Calculated properties

With PBE0@PBE, we obtain for PdBr2 (palladium(II) bromide) (C2/c) (under +2.4% shear between [001] and [010]) a computed smallest direct gap of 2.962 eV. Calculations on a freestanding sheet of Bi2SSeTe with PBE+D3 yield a computed smallest direct gap of 1.318 eV. With PBEsol, we obtain for WSeO6 (P21) (on the lattice of WMoO6) (remark: doubtful: the gap is so narrow that the bands may be crossed or inverted) a computed smallest direct gap of 0.913 eV. Calculations on Na2PtH6 (Fm-3m) with rVV10 yield a computed smallest direct gap of 4.196 eV. With PBE, we obtain for TlAsF6 (thallium hexafluoroarsenate) (R-3) a computed smallest direct gap of 4.947 eV. Calculations on KCaZrTaO6 (F-43m) (P = 2 GPa) with HSE06@PBE yield a computed smallest direct gap of 4.634 eV. With HSE06, we obtain for Co3InSnS2 (R-3m) a computed smallest direct gap of 0.990 eV. With HSE06, we obtain for β-silicon nitride (P63/m) (uniaxially strained by +3.6% along [11-20]) a computed smallest direct gap of 6.009 eV. Experimentally, unstrained Si3N4 (c (cubic), Fd-3m) has a band gap of 4.8 eV. Calculations on WSSe (P-3m1) with PBE yield a computed smallest direct gap of 1.710 eV. In the lab, WSSe (alloy, P63/mmc) shows an optical gap of 1.77 eV (1 layer, micro-photoluminescence peak). With r2SCAN, we obtain for CuGaSiO4 (C2/m) a computed smallest direct gap of 0.311 eV. With HSE06, we obtain for BiScSeTe2 (R3m) a computed smallest direct gap of 0.946 eV. With HSE06, we obtain for Zn2ScAl3O8 (R-3m) (biaxially strained by +1.6% in the (0001) plane) a computed smallest direct gap of 5.327 eV. Calculations on ordered CsPbCl0.5Br2.5 (Fmm2) (biaxially strained by -1.6% in the (010) plane) with PBE0@PBE yield a computed smallest direct gap of 2.928 eV. With HSE06, we obtain for ordered Cs0.5Li1.5S (P-3m1) a computed smallest direct gap of 3.772 eV. With HSE06, we obtain for CrSi2 (chromium disilicide) (P6422) a computed smallest direct gap of 1.545 eV. In experiments on it, the smallest direct gap is 0.67 eV (optical absorption). Calculations on Cs2TiCl3Br3 (R3m) (at 1.5 GPa) with HSE06 yield a computed smallest direct gap of 2.784 eV. With PBEsol, we obtain for alpha-quartz silica (P3121) (biaxially strained by -1% in the (0001) plane) a computed smallest direct gap of 6.064 eV. Measurements on unstrained SiO2 (P42/mnm) find an optical gap of 8.75 eV (single crystal, 290 K, optical absorption threshold). Calculations on rock-salt aluminum nitride (biaxially strained by -1.6% in the (111) plane) with GW (G0W0@PBE) yield a computed smallest direct gap of 7.677 eV. Experiment gives AlN (F-43m) a smallest direct gap of 5.93 eV (film, spectroscopic ellipsometry). Calculations on LuBiAl2O6 (P4/mmm) (at 10 GPa) with SCAN yield a computed smallest direct gap of 3.487 eV. With PBE0@PBE, we obtain for La2YAl3O9 (P-3m1) a computed smallest direct gap of 6.001 eV. Calculations on 2H-tungsten diselenide (biaxially strained by +1% in the (0001) plane) with r2SCAN0 yield a computed smallest direct gap of 2.805 eV. As measured, unstrained WSe2 (P63/mmc) has a smallest direct gap of 1.62 eV (spectroscopic ellipsometry). With HSE06@PBE, we obtain for wurtzite gallium phosphide (P63mc) (biaxially strained by +0.75% in the (0001) plane) a computed smallest direct gap of 1.893 eV. In the lab, GaP (P63mc) shows a band gap of 2.19 eV (nanostructure, film, 10 K, photoluminescence excitation). Calculations on Na3HF2 (C2/m) (uniaxially strained by -1.6% along [100]) with HSE06@PBE yield a computed smallest direct gap of 5.410 eV. With HSE06, we obtain for ordered Hg0.5Zn0.5Se (P3m1) a computed smallest direct gap of 0.682 eV. With revPBE, we obtain for ZnSiN2 (zinc silicon nitride) (R3m) (biaxially strained by +1.6% in the (0001) plane) a computed smallest direct gap of 0.605 eV. Calculations on K2NaAlF6 (Fm-3m) (+1.5% biaxial strain in the (111) plane, other dimensions held) with HSE06@PBE yield a computed smallest direct gap of 8.869 eV. With HSE06, we obtain for CdZnSeTe (P3m1) (+0.75% biaxial strain in the (11-20) plane) a computed smallest direct gap of 1.474 eV. With PBE, we obtain for LuTaO4 (P-4m2) a computed smallest direct gap of 2.668 eV. Calculations on LiNbO3 (lithium niobate) (C2/m) (uniaxially strained by +1.6% along [100]) with SCAN yield a computed smallest direct gap of 4.165 eV. In experiments on unstrained LiNbO3 (R3c), the smallest direct gap is 4.12 eV (optical absorption). With HSE03, we obtain for LuAl3O6 (R3) a computed smallest direct gap of 6.656 eV. With HSE06@PBE, we obtain for BaPbSn2O6 (P4/mmm) a computed smallest direct gap of 3.614 eV. Calculations on BiIn2GaO6 (R3) with GW (G0W0@PBE) yield a computed smallest direct gap of 3.497 eV.